Calculated properties

CaZrGeO5 [P-1] / DFT-r2SCAN / maximum over directions of the r2SCAN lattice thermal conductivity (LTC) at 300 K: 3.13 W m⁻¹ K⁻¹
Cd4ZnTe5 [R3m] / DFT-HSE06 / magnetic moment: 0.0 μB per atom
ordered HgSe0.8S0.2 [No. 156] / r²SCAN+rVV10 / average volume per atom: 28 Å³ per atom
Bi5Fe2O12 [No. 12] / r²SCAN+U / mass density: 8.65 g/cm^3 / energy above the convex hull of competing phases: 57 meV atom⁻¹ / electronic density of states at the Fermi level N(EF): 0.27 per eV per atom
D03-ordered Fe3Al / DFT-r2SCAN / mass density: 6.70 g/cm^3 / energy above the convex hull of competing phases: 46 meV atom⁻¹ / energy of cohesion: 4.54 eV per atom / electronic density of states at the Fermi level N(EF): 1.13 per eV per atom; vs expt.: density 6720 kg/m³, or 6.72 g/cm³ (DO3, nominal Fe3Al, alloy listed with about 2.5 wt% Cr and 1 wt% Nb)
WC-type ZrSe [No. 187] / r²SCAN+rVV10, with independent particles / imaginary refractive index k of the film at 365 nm: 1.98 / 365 nm refractive index (RI) of the film: 2.52
Mn5Co3 [No. 65] / DFT-r2SCAN / E_f: -0.2 eV per atom
VMo2Re [No. 71] / DFT-r2SCAN / mass density: 12.08 g/cm^3 / energy above the convex hull of competing phases: 42 meV atom⁻¹ / energy of cohesion: 6.05 eV per atom / electronic density of states at the Fermi level N(EF): 0.51 per eV per atom
BiAl(BO3)2 [No. 5] / PBE0 / calculated direct band gap: 6.68 eV / mass density: 4.09 g/cm^3 / energy above the convex hull of competing phases: 9 meV atom⁻¹
KSrNb2O6F [No. 71] / Boltzmann equation in the hybrid HSE06 / coherence (tunnelling) conductivity normalised to total κL at 300 K (HSE06 + BTE): 21.85 % / max/min LTC anisotropy at 300 K (DFT-HSE06 + BTE): 3.55 / κL along the lowest-κ direction at 300 K (HSE06, BTE): 1.11 W m⁻¹ K⁻¹ / mean ratio of phonon linewidth to phonon frequency at 300 K from the Boltzmann equation with HSE06 force constants: 4.54 % / average lattice thermal conductivity at 300 K (HSE06): 2.84 W m⁻¹ K⁻¹
AgMg2AlTe4 [No. 121] / DFT-HSE06 / calculated direct band gap: 2.63 eV
Ag2InGaS4 [No. 82] / r²SCAN+rVV10 / shear modulus: 16 GPa / E-modulus: 43 GPa
MgZn2S3 [No. 36], temperature: 300, grain: 20, mass of: Mg, mass: 9.0 / Boltzmann equation in r²SCAN, with Mg's mass set to 9 / share of κ_lat due to interband phonon tunnelling at 300 K (r2SCAN, Boltzmann equation, mass substitution on one element): 0.77 % / four-phonon contribution to the total scattering rate of heat-carrying phonons at 300 K with one element's mass modified (BTE, r2SCAN): 8.6 % / phonon mean free path at 50% cumulative lattice thermal conductivity at 300 K (BTE, r2SCAN, one element's mass changed): 267.6 nm / κL along a at 300 K (BTE, r2SCAN, one element's mass modified): 13.24 W m⁻¹ K⁻¹ / κl,b (300 K, BTE, r2SCAN, mass substitution on one element): 14.03 W m⁻¹ K⁻¹ / c-axis lattice thermal conductivity at 300 K from the Boltzmann transport equation in r2SCAN with the atomic mass of one element altered: 15.49 W m⁻¹ K⁻¹
Sc2RuIr [No. 225], (211) surface plane / DFT-r2SCAN / surface energy σ: 2.3 J/m^2
Li2SnSiS4 [No. 121] / G0W0@r²SCAN, with spin-orbit coupling where it matters, averaged at 300 K, over all directions / direction-averaged hole mass from G0W0: 0.626 m₀
P2Te2O9 [No. 9] / G0W0 with the Bethe-Salpeter equation (from r²SCAN) / calculated G0W0+BSE optical gap: 5.29 eV / lowest G₀W₀-BSE excitation energy at Q = 0: 5.29 eV / calculated excitonic binding energy entering the optical bandgap: 0.82 eV; vs expt.: band gap 4.3 eV